Simulation summary

MoP in P-6m2
functional: OFR2
volume: 14.3 Å³/atom
expt.: volume = 14.35 Å³/atom (diffraction)

La3MgN in P4/mmm, with the lattice vectors of La3ZnN
functional: HSE06
density of states within about 0.2 eV of the Fermi level: 0.734 states/eV per atom

Ca2Ga4SO7 in R3m
functional: evGW0@r²SCAN
calculated band gap: 4.15 eV

SnGe2C in R3m, -2% biaxial strain in the (0001) plane
functional: PBEsol
resistivity times mean free path, ρλ (along c): 130.8 10⁻¹⁶ Ω m²
energy relative to the unstrained cell: 10.36 meV/atom
mean in-plane stress, positive in tension: -4.350 GPa